Computed values

trigonal Cs2 K6 P3 Rb1 in #164
functional: LAK
V/N: 37 Å³/atom

rhombohedral Li$_{3}$Cu$_{3}$MgNiO$_{8}$ in R$\bar{3}$m
functional: r²SCAN+U
V/N: 9 Å³/atom

monoclinic LaRuH$_{6}$ in P2/c
functional: r²SCAN
V/N: 9 Å³/atom

In4As2Se3 in C2
functional: r²SCAN+rVV10
V/N: 28 Å³/atom

chalcopyrite ZnSiAs$_{2}$
functional: r²SCAN+rVV10
V/N: 21 Å³/atom

Ni2Se3 in Pmmn
functional: r²SCAN+rVV10
V/N: 21 Å³/atom

tetragonal ordered Mg$_{0.25}$Zn$_{0.75}$Se in I$\bar{4}$2m
functional: HSE06
V/N: 24 Å³/atom

NaTiVO5 in P21/c, no spin
functional: r²SCAN
V/N: 12 Å³/atom

cubic ordered Cs$_{2}$Te$_{0.25}$Se$_{0.75}$ in Pm$\bar{3}$m
functional: r²SCAN
V/N: 53 Å³/atom

FrDy2AlO5 in P212121
functional: r²SCAN
V/N: 15 Å³/atom

orthorhombic Na$_{3}$TbHfO$_{5}$ in Fddd
functional: r²SCAN
V/N: 13 Å³/atom

monoclinic YCu$_{3}$O$_{3}$ in P2/c
functional: r²SCAN
V/N: 14 Å³/atom

triclinic InRhTiO$_{5}$ in P1
functional: r²SCAN
V/N: 11 Å³/atom

cubic Fe$_{3}$MoO$_{6}$ in Ia$\bar{3}$
functional: HSE06
V/N: 11 Å³/atom

orthorhombic Sr$_{2}$GeO$_{3}$ in Pnma
functional: r²SCAN
V/N: 17 Å³/atom

tetragonal Y$_{2}$PtSe$_{4}$ in P4$_{2}$/mnm
functional: r²SCAN+rVV10
V/N: 26 Å³/atom

triclinic Au$_{21}$C$_{10}$Se$_{10}$ in P1, non-spin-polarized
functional: r²SCAN+rVV10
V/N: 19 Å³/atom

Al6B in R-3m
functional: r²SCAN
V/N: 15 Å³/atom

monoclinic ZrMoO$_{4}$ in P2$_{1}$/c
functional: r²SCAN
V/N: 12 Å³/atom

monoclinic Fe$_{2}$TiO$_{5}$ in C2/m
functional: r²SCAN+U
V/N: 13 Å³/atom
expt.: Fe2TiO5 (C2/c): volume 10.43 Å³/atom (diffraction)

tetragonal BaNiC in I4/mmm
functional: r²SCAN
V/N: 21 Å³/atom

orthorhombic W$_{2}$P$_{5}$ in Pnma, non-spin-polarized
functional: r²SCAN+rVV10
V/N: 15 Å³/atom

NiRh4In3 in Im-3m
functional: GGA-PBEsol
V/N: 15 Å³/atom

Ni3Pd13Te2 in P4/mmm
functional: r²SCAN
V/N: 16 Å³/atom